[DFT-PBEsol] tetragonal CsO2 in I4/mmm, #139, ε_biax = -1% in the (001) plane: computed band gap Eg = 0.00 eV
[RPBE] LaSn3 in Pm-3m, #221, same cell size and shape as LaPb3: computed band gap Eg = 0.00 eV; vs measured: unstrained LaSn3 (Pm-3m): band gap 0 eV (a metal, no gap)
[DFT-r2SCAN] HfRu2IrO8 in Pmmm, +4.5% biaxial strain in the (100) plane, other dimensions held: computed band gap Eg = 0.00 eV
[HSE06@PBE] ordered Mg0.5Zn0.5O in R3m, #160, under uniaxial strain of +2.4% in the [11-20] direction: computed band gap Eg = 3.27 eV; vs measured: Mg0.5Zn0.5O (alloy): band gap 4.5 eV (film, metastable solid solution)
[PBE0@PBE] ordered Na2S0.5Se0.5 in P4/mmm, #123, ε_biax = +1% in the (001) plane: computed band gap Eg = 3.85 eV
[GLLB-SC] ScGe2SbTe5 in P3m1, -3% biaxial strain in the (0001) plane, other dimensions held: computed band gap Eg = 0.38 eV
[r²SCAN+rVV10] GdRh5 in P6/mmm, #191, same cell size and shape as GdCo5: computed band gap Eg = 0.00 eV
[DFT-HSE06] Bi2RuFeO6 in Cm, #8: computed band gap Eg = 0.00 eV